CaC2O4N4H6 (P21/c): theory against experiment

Volume
- calculated, r2SCAN+rVV10: 9.45 Å³/atom
- expt.: 9.76 Å³/atom (diffraction)